DFT results

## HfTiGeSi3 (space group C2), (100) surface, 4.3 Å film
GGA-PBE results
DOS within ~0.2 eV of EF: 0.575 states/eV per atom

## BeZnSnGeP4 (space group I-4), (100) surface, 13.5 Å film
HSE results
CBM depth below vacuum: 4.7 eV

## ordered MoSSe₀.₅Te₀.₅ (space group P3m1, trigonal), Bi_Se center (site 1 of 2), 1 out of 6
rVV10 results
substitution energy E_sub: 2.0 eV

## Al₂ScTa (space group Pmn2₁, orthorhombic), (100) face, thickness t = 3.8 Å
GGA-PBEsol results
E_surf: 1.8 J/m^2

## NiSiV (space group F-43m, cubic), (110) face, thickness t = 3.8 Å
GGA-PBEsol results
net magnetization: 0.3 μ_B/atom

## ordered W₀.₅Mo₀.₅Sb (space group P-6m2, hexagonal), (11-20) face, thickness t = 7.1 Å
AM05 results
remark: doubtful: it includes the strain energy of another functional's geometry
E_surf: 1.1 J/m^2

## ordered GaSe₀.₅S₀.₅, neutral Se_S center in a sheet, supercell of 36 atoms
GGA-PBE results
thickness t measured between outermost atomic centres: 4.929 Å
mean outward displacement of first-shell atoms from the defect site: 0.028 Å
maximum change in position of a host atom: 0.038 Å

## pyrite P₂Pt, (001) face, thickness t = 11.4 Å
GGA-PBEsol results
⟨dNN⟩: 2.235 Å
extent of the slab's atomic coordinates along the surface normal: 9.645 Å
shortest nearest-neighbor distance: 2.176 Å

## B1 MgO, (001) face, thickness t = 10.5 Å
GGA-PBEsol results
theoretical electronic band gap: 3.7 eV
observed: bulk MgO (Fm-3m): band gap = 7.8 eV

## Pb₃Si₅ (space group Pmm2, orthorhombic)
GGA-PBEsol results
DOS within ~0.4 eV of EF: 0.274 states/eV per atom

## ordered Si₁.₅Ge₀.₅C (space group I-4m2, tetragonal)
GGA-PBEsol results
formation enthalpy: 0.1 eV atom⁻¹

## Mg2SnBr6 (space group C2/m)
PBE+D3(BJ) results
remark: without LO-TO splitting
maximum zone-center phonon frequency (no LO-TO splitting): 276 cm⁻¹